Benchmark for MnPt (P4/mmm)

### Lattice constant a
| source | value | notes |
|---|---|---|
| PBE0 | 2.876 Å | calculated |
| LDA | 2.713 Å | calculated |
| B3LYP | 2.921 Å | calculated |
| vdW-DF-cx | 2.769 Å | calculated |
| r²SCAN0 | 2.888 Å | calculated |
| LAK | 2.926 Å | calculated |
| PBEsol | 2.744 Å | calculated |
| PBE | 2.8 Å | calculated |
| revPBE+D3 | 2.765 Å | calculated |
| HSE06 | 2.877 Å | calculated |
| vdW-DF3-opt2 | 2.782 Å | calculated |
| HSEsol | 2.842 Å | calculated |
| r²SCAN+D4 | 2.825 Å | calculated |
| r2SCAN | 2.84 Å | calculated |
| measured | 2.83 Å | L1_0, primitive tetragonal cell |
| measured | 2.726 Å | diffraction |
| measured | 2.83 Å | β', CuAu I type (L1_0), primitive tetragonal cell |

### Volume
| source | value | notes |
|---|---|---|
| PBEsol | 13.9 Å³/atom | calculated |
| r2SCAN | 14.71 Å³/atom | calculated |
| HSE06 | 15.25 Å³/atom | calculated |
| rev-vdW-DF2 | 14.34 Å³/atom | calculated |
| revTPSS | 14.13 Å³/atom | calculated |
| BEEF-vdW | 15.11 Å³/atom | calculated |
| PBE0 | 15.09 Å³/atom | calculated |
| LDA | 13.3 Å³/atom | calculated |
| PBE+D3 | 14.16 Å³/atom | calculated |
| MACE-MPA-0 (a learned potential that was trained on PBE), at its own relaxed structure and not DFT's | 15.01 Å³/atom | calculated |
| revPBE+D3 | 14.03 Å³/atom | calculated |
| r²SCAN+rVV10 | 14.5 Å³/atom | calculated |
| OFR2 | 14.17 Å³/atom | calculated |
| PBE | 14.63 Å³/atom | calculated |
| measured | 14.66 Å³/atom | diffraction |
| measured | 14.66 Å³/atom | diffraction |

### Band gap
| source | value | notes |
|---|---|---|
| PBE | 0.00 eV | calculated |
| LDA | 0.00 eV | calculated |
| optB88-vdW | 0.00 eV | calculated |
| r2SCAN | 0.00 eV | calculated |
| PBEsol | 0.00 eV | calculated |
| HSE06 | 0.00 eV | calculated |
| HSE12 | 0.00 eV | calculated |
| WC | 0.00 eV | calculated |
| HSE03 | 0.00 eV | calculated |
| LAK | 0.00 eV | calculated |
| rSCAN | 0.00 eV | calculated |
| TM | 0.00 eV | calculated |
| MVS | 0.00 eV | calculated |
| MS-PBEl | 0.00 eV | calculated |
| measured | 0 eV | metallic, no gap |

### Resistivity at 300 K
| source | value | notes |
|---|---|---|
| PBEsol | 11 μΩ cm | calculated |
| measured | 21 μΩ cm | polycrystal, 300 K |

### Lattice constant c
| source | value | notes |
|---|---|---|
| optB86b-vdW | 3.69 Å | calculated |
| revPBE | 3.728 Å | calculated |
| B3LYP | 3.684 Å | calculated |
| HSE06 | 3.649 Å | calculated |
| HSE06+D3 | 3.607 Å | calculated |
| LDA | 3.662 Å | calculated |
| r2SCAN | 3.658 Å | calculated |
| PBE | 3.719 Å | calculated |
| OFR2 | 3.663 Å | calculated |
| r²SCAN+D3 | 3.644 Å | calculated |
| rVV10 | 3.735 Å | calculated |
| PBEsol | 3.691 Å | calculated |
| HSEsol | 3.624 Å | calculated |
| PBE0 | 3.65 Å | calculated |
| measured | 3.67 Å | powder |
| measured | 3.712 Å | diffraction |